Calculated properties

compound & space group & case & functional & result & experiment \\
\hline
B27 TiSi & - & Ag$_{\mathrm{Si}}$, 1 of 16 replaced & DFT-r2SCAN & a-axis lattice constant 6.553 Å; unit-cell parameter b 3.648 Å; c-axis lattice parameter 5.019 Å; mean distance between the dopant and its 9 nearest neighbours 2.656 Å; relative change in volume per atom 1.745 % & - \\
UV$_{2}$O$_{6}$ & P$\bar{3}$1m, No. 162 & - & DFT-PBEsol & a-axis lattice constant 4.927 Å; c-axis lattice parameter 4.808 Å; density ρ 7.162 g cm⁻³; average distance from each atom to its closest neighbor 1.969 Å; shortest interatomic distance 1.946 Å & a = 4.986, c = 4.755 Å (diffraction) \\
Ba$_{2}$PN$_{3}$ & P$\bar{1}$, No. 2 & Pb$_{\mathrm{Ba}}$ (11-fold site), 1 of 12 replaced & DFT-HSE06 & a-axis lattice constant 5.930 Å; unit-cell parameter b 6.253 Å; c-axis lattice parameter 6.940 Å; relative change in volume per atom 0.261 % & - \\
CsKCd2Sb2 & P-3m1 & Ag substituting for Cd, 1 in 8 & DFT-r2SCAN & a-axis lattice constant 4.822 Å; c-axis lattice parameter 11.15 Å; mean distance between the dopant and its 3 nearest neighbours 2.739 Å; relative change in volume per atom -0.513 % & - \\
RhPt$_{4}$Pd$_{7}$ & P$\bar{3}$m1, No. 164 & - & DFT-r2SCAN & a-axis lattice constant 2.755 Å; c-axis lattice parameter 27.22 Å & - \\
tetragonal YNbO$_{4}$ & - & - & DFT-r2SCAN & a-axis lattice constant 5.198 Å; c-axis lattice parameter 10.98 Å; density ρ 5.502 g cm⁻³; average distance from each atom to its closest neighbor 1.951 Å; shortest interatomic distance 1.873 Å & a = 5.186, c = 11.075 Å (scheelite type), density 5.7 g/cm³ (fergusonite, tetragonal, natural mineral) \\
La$_{2}$Ag$_{3}$InAl$_{4}$ & P$\bar{4}$m2, No. 115 & - & DFT-r2SCAN & a-axis lattice constant 4.458 Å; c-axis lattice parameter 10.98 Å & - \\
Mo4S5Te3 & Pm & Bi substituting for Te (site 1 of 3), 1 in 6 & r²SCAN+D3(BJ) & a-axis lattice constant 5.691 Å; unit-cell parameter b 3.273 Å; c-axis lattice parameter 13.52 Å; mean distance between the dopant and its 3 nearest neighbours 2.868 Å; relative change in volume per atom 0.240 % & - \\
NiB$_{4}$ & R$\bar{3}$m, No. 166 & N$_{\mathrm{B}}$ (7-fold site), 1 of 52 replaced & DFT-r2SCAN & a-axis lattice constant 2.889 Å; c-axis lattice parameter 15.17 Å; relative change in volume per atom 0.524 % & - \\
Y$_{3}$SbO$_{7}$ & Cmcm, No. 63 & Bi$_{\mathrm{Sb}}$, 1 of 4 replaced & DFT-r2SCAN & a-axis lattice constant 7.447 Å; unit-cell parameter b 10.53 Å; c-axis lattice parameter 7.499 Å; mean distance between the dopant and its 6 nearest neighbours 2.076 Å; relative change in volume per atom 1.162 % & - \\
Mo & Im-3m & Sr substituting for Mo, 3.12% Sr & DFT-r2SCAN & a-axis lattice constant 3.171 Å; mean distance between the dopant and its 8 nearest neighbours 2.849 Å; relative change in volume per atom 1.901 % & - \\
AgCu$_{15}$Al$_{4}$ & P4/mmm, No. 123 & Cd$_{\mathrm{Al}}$ (site 1 of 2), Cd doping level: 25% & DFT-r2SCAN & a-axis lattice constant 3.689 Å; c-axis lattice parameter 18.43 Å; mean distance between the dopant and its 12 nearest neighbours 2.666 Å; relative change in volume per atom 2.348 % & - \\
TaTe$_{4}$ & C2/c, No. 15 & Mn$_{\mathrm{Ta}}$, 1 of 6 replaced & DFT-PBEsol & a-axis lattice constant 9.207 Å; unit-cell parameter b 9.208 Å; c-axis lattice parameter 6.814 Å; mean distance between the dopant and its 8 nearest neighbours 2.827 Å; relative change in volume per atom 0.427 % & - \\
Bi$_{3}$Se$_{4}$ & R$\bar{3}$m, No. 166 & I$_{\mathrm{Se}}$ (6-fold site), 1 of 16 replaced & r²SCAN+D3(BJ) & a-axis lattice constant 4.370 Å; c-axis lattice parameter 37.79 Å; mean distance between the dopant and its 6 nearest neighbours 3.273 Å; relative change in volume per atom 2.074 % & - \\
InGa$_{6}$As$_{7}$ & Imm2, No. 44 & Ge$_{\mathrm{Ga}}$ (site 2 of 3), 1 of 12 replaced & DFT-r2SCAN & a-axis lattice constant 4.076 Å; unit-cell parameter b 28.47 Å; c-axis lattice parameter 5.742 Å; mean distance between the dopant and its 4 nearest neighbours 2.508 Å; relative change in volume per atom 1.278 % & - \\
MgZn6S7 & R3m & - & DFT-r2SCAN & a-axis lattice constant 3.834 Å; c-axis lattice parameter 66.00 Å & - \\
Föppl-structure LiO & - & Pb$_{\mathrm{Li}}$ (site 1 of 2), 1 of 36 replaced & DFT-r2SCAN & a-axis lattice constant 3.139 Å; c-axis lattice parameter 7.926 Å; mean distance between the dopant and its 6 nearest neighbours 2.354 Å; relative change in volume per atom 6.160 % & - \\
Fr2NaTlF6 & Fm-3m & - & DFT-r2SCAN & a-axis lattice constant 9.105 Å & - \\
ordered AlP$_{0.5}$As$_{0.5}$ & C222, No. 21 & Te$_{\mathrm{As}}$ (site 1 of 2), 1 of 12 replaced & DFT-r2SCAN & a-axis lattice constant 5.598 Å; unit-cell parameter b 16.73 Å; c-axis lattice parameter 5.596 Å; mean distance between the dopant and its 4 nearest neighbours 2.684 Å; relative change in volume per atom 0.736 % & - \\
cubic BaFeO3 & Pm-3m & V substituting for Fe, 1 in 7 & DFT-r2SCAN & a-axis lattice constant 3.948 Å; mean distance between the dopant and its 6 nearest neighbours 1.905 Å; relative change in volume per atom 0.647 % & - \\
RhAg8 & I4/mmm & - & DFT-r2SCAN & a-axis lattice constant 8.594 Å; c-axis lattice parameter 4.098 Å & - \\
MnFeAl$_{4}$ & P4/mmm, No. 123 & - & DFT-PBEsol & a-axis lattice constant 2.991 Å; c-axis lattice parameter 8.538 Å; density ρ 4.755 g cm⁻³; average distance from each atom to its closest neighbor 2.486 Å; shortest interatomic distance 2.477 Å & - \\
CrIr$_{2}$ & P$\bar{6}$2m, No. 189 & - & DFT-PBEsol & a-axis lattice constant 7.137 Å; c-axis lattice parameter 2.685 Å; density ρ 18.36 g cm⁻³; average distance from each atom to its closest neighbor 2.538 Å; shortest interatomic distance 2.513 Å & - \\
Ta$_{2}$Mo$_{3}$S$_{10}$ & - & 2D sheet & DFT-r2SCAN & a-axis lattice constant 3.264 Å; unit-cell parameter b 28.25 Å; thickness d from the bottommost to the topmost atom 3.103 Å & - \\